| Crystal | Space group | Case | Method | Remark | Volume per atom [A^3/atom] | measured |
|---|---|---|---|---|---|---|
| La$_{2}$SSeH$_{2}$ | P$\bar{3}$m1 | - | r²SCAN | - | 19 | - |
| Ba$_{2}$Cu | Amm2 | - | DFT-LDA | doubtful: it relaxed to a cell whose proportions differ from the given one's by over 8% | 37 | - |
| tetragonal rutile SnO$_{2}$ | - | +1.2% uniaxial strain along [001] | GGA-PBEsol | - | 12 | unstrained SnO2 (P42/mnm): volume 11.91 Å³/atom (diffraction) |
| HfPt$_{4}$Se$_{9}$Te | P3m1 | - | optB88-vdW | - | 23 | - |
| LaOBr | P4/nmm | - | PBEsol+U | - | 21 | volume 21.07 Å³/atom (diffraction) |
| SrSnP | P4/nmm | - | HSE | - | 29 | - |
| KNa$_{3}$C$_{4}$N$_{4}$ | Fmm2 | - | vdW-DF3-opt1 | - | 17 | - |
| Sr$_{2}$AuO$_{2}$I | R$\bar{3}$m | - | GGA-PBEsol | - | 24 | - |
| MgSe2 | C2/m | - | r²SCAN | doubtful: it relaxed to a cell whose proportions differ from the given one's by over 8% | 25 | - |
| GaN | R3m | +1.6% biaxial strain in the (0001) plane | PET-MAD-S 1.6 (machine-learned potential) | - | 12 | unstrained GaN (P63mc): volume 11.52 Å³/atom (diffraction) |
| KBa2PO | P4/mmm | - | HSE | - | 28 | - |
| CaV$_{2}$O$_{6}$ | C2/m | - | AM05 | - | 14 | - |
| Hf$_{3}$Zn | Pm$\bar{3}$m | - | HSE | - | 20 | - |
| HfWZn$_{4}$ | F$\bar{4}$3m | - | GGA-PBEsol | - | 14 | - |
| YCo2Ge2 | I4/mmm | - | GGA-PBEsol | - | 15 | - |
| Ca$_{2}$La$_{4}$Ge$_{2}$ON | I4/mmm | - | r²SCAN | - | 24 | - |